DFT results

ordered In₀.₅Al₀.₅P (R3m, No. 160) | DFT-LDA (remark: doubtful: the result may owe much to the strain of another method's geometry) | calculated minimum direct energy gap: 1.251 eV; vs measured: In0.5Al0.5P (zincblende random alloy, F-43m): smallest direct gap 2.6 eV (film, low-temperature optical absorption)
BaLaS₂F (P4/nmm, No. 129), (100) biaxial strain, ε = +1% | r²SCAN | calculated minimum direct energy gap: 0.847 eV
Y₃Sc₂GaN₆ (P3m1, No. 156) | AM05 | calculated minimum direct energy gap: 0.845 eV
ordered Cd₀.₂₅Mg₀.₇₅Se (R-3m, No. 166) | mBEEF | calculated minimum direct energy gap: 2.031 eV
indium gallium zinc oxide (R3m, No. 160), under uniaxial strain of -1% in the [0001] direction | PBEsol0 | calculated minimum direct energy gap: 3.665 eV; vs measured: unstrained InGaZnO4 (R-3m): band gap 3.27 eV (powder, optical gap)
Cs₂SrCdCl₆ (Fm-3m, No. 225) | DD-PBE0 | calculated minimum direct energy gap: 7.431 eV
In₄NPAs₂ (P-4m2, No. 115) | PBE0-1/3 (remark: doubtful: the run may have ended in a false, metastable or unconverged electronic or spin state) | calculated minimum direct energy gap: 0.653 eV
In₄Al₂PSb₅ (P3m1, No. 156) | PBE0 (remark: doubtful: the run may have ended in a false, metastable or unconverged electronic or spin state) | calculated minimum direct energy gap: 0.318 eV